DFT results

When Al2O3: α-Al2O3 with 1 N added and 3 O removed, in charge state +1, structure 62be73 is calculated with PBEsol, the ΔE vs. initial structure is -0.04 eV. When the InP-on-InAs stack (InAs strain −2.2%, anion-first sequence) is calculated with r²SCAN (remark: positive if it keeps its carrier in the second material), the VBM offset is 0.338 eV and the conduction band discontinuity is 0.570 eV. We ran r2SCAN meta-GGA on KMgBO3 (P213) and found that its mass density is 2.57 g cm⁻³, its formation energy ΔE_cp relative to the most competing phases is 1 meV per atom and its cohesive energy E_c is 5.51 eV/atom. When it is measured, the density is 2.543 g/cm³ (powder, X-ray density, X-ray diffraction). We ran r2SCAN meta-GGA on LiLu2Ru (Fm-3m) and found that its net magnetic moment μ is 0.0 μ_B/atom. We ran r2SCAN meta-GGA on YAl2Si2 (P-3m1) and found that its formation energy is -0.4 eV/atom. When GdNi5 (P6/mmm) is calculated with r2SCAN meta-GGA, the V/N is 13 Å³/atom. Experiment gives it a volume of 13.79 Å³/atom (diffraction). When SiGe:Ga (25% Ge, N_Ga = 10^20.44 cm⁻³, T_growth = 900 °C) is calculated with r²SCAN (remark: in holes, at the solubility limit), the log10 doping limit (cm⁻³) is 20.44. When La2CO2(001) surface (C2/m) is calculated with r²SCAN+rVV10, the electron work function is 2.5 eV. When NdNiIn (P-62m) is calculated with r2SCAN meta-GGA, the V/N is 21 Å³/atom. When CrB-type ThPt is calculated with r²SCAN+rVV10, the mass density is 14.56 g cm⁻³, the formation energy ΔE_cp relative to the most competing phases is -128 meV per atom, the cohesive energy E_c is 7.55 eV/atom and the electronic DOS g(E_F) is 0.60 per eV per atom. We ran r2SCAN meta-GGA on DyRe2SiC (Cmcm) and found that its mass density is 12.37 g cm⁻³, its formation energy ΔE_cp relative to the most competing phases is -29 meV per atom and its electronic DOS g(E_F) is 0.43 per eV per atom. We ran r2SCAN meta-GGA on Cu3PaSe4 (P-43m) and found that its formation energy is -0.5 eV/atom.